Simulation summary

We ran MACE-MPA-0 (machine-learned potential) on ZrPd3Ge2Si2 (Pm) (remark: doubtful: it relaxed to a cell whose proportions differ from the given one's by over 8%) and found that its volume is 17 Å³ per atom.
We ran PBEsol on Ru6HfGe4 (P-6m2) and found that its volume is 15 Å³ per atom.
We ran r2SCAN on ordered PbS0.25Se0.5Te0.25 (Cmme) and found that its volume is 30 Å³ per atom.
We ran PBEsol on IrPtGeSi (Pm) (+1.5% biaxial strain in the (010) plane) and found that its volume is 15 Å³ per atom.
When MgCd (Pmma) is calculated with r2SCAN, the volume is 21 Å³ per atom. Experiment gives MgCd (Pmma) a volume of 21.31 Å³/atom (diffraction).
We ran r2SCAN on Zr2La2O7 (C2/m) (+3% biaxial strain in the (001) plane) and found that its volume is 19 Å³ per atom. Experimentally, unstrained Zr2La2O7 (Fd-3m) has a volume of 14.35 Å³/atom (diffraction).
We ran PET-OMAD-S (machine-learned potential) on YLiCs2I6 (Fm-3m) and found that its volume is 41 Å³ per atom.
We ran PET-OMat-S (machine-learned potential) on ZnPtCoO4 (Imma) and found that its volume is 12 Å³ per atom.